Calculated properties

## Hf4TiSSe9 (P3m1)
rVV10 results
volume per atom: 24.8 Å³ per atom

## SrCrFeP2 (I-4m2)
HSE06 results
remark: doubtful
wavenumber of the lowest-lying optical phonon at the Brillouin zone centre (negative if imaginary): 102.7 1/cm

## Li2LaSi2 (P4/mmm)
TASK results
electronic density of states near the Fermi level (within about 0.2 eV): 0.402 states/eV per atom

## KInP2S7 (C2), at 0.5 GPa
PBEsol results
volume per atom: 24.1 Å³ per atom
lab value: KInP2S7 (C2) at ambient pressure: volume = 24.74 Å³/atom (diffraction)

## SrCr2O5 (P21/m)
HSE06 results
volume per atom: 13.1 Å³ per atom

## YFe2Ge2 (I4/mmm), ε_biax = +2.25% in the (001) plane
r2SCAN results
remark: doubtful: it relaxed to a cell whose proportions differ from the given one's by over 8%
electronic density of states near the Fermi level (within about 0.2 eV): 0.404 states/eV per atom
near-E_F spin polarization: -28.99 %
largest atomic spin magnetic moment: 2.758 μ_B
strain energy E_s: 10.50 meV/atom
average in-plane stress (tensile positive): 4.370 GPa

## CH3N3O2Se (P-1), pressure: 2 GPa
r2SCAN+D3(BJ) results
lattice constant a: 5.560 Å
unit cell dimension b: 5.855 Å
c: 7.303 Å
theoretical density: 2.638 g/cm^3
mean nearest-neighbour distance: 1.265 Å
shortest O–neighbor distance in the first coordination shell: 1.609 Å

## C6H11NSe5 (P1)
rVV10 results
remark: doubtful
electron band mass: 1.78 m_e